Calculated properties

With GGA-PBEsol, we obtain for the ordered Si1.5Ge0.5C (100) surface in I-4m2 (9.8 Å film) a surface energy of 1.18 J/m2.
Calculations on PdCrO2 in C2/m with HSE06 yield a largest spin moment on one atom of 2.344 μB. Experimentally, PdCrO2 (R-3m) has an ordered moment of 2.2 μB (for Cr, at 2 K, by neutron diffraction, on a single crystal).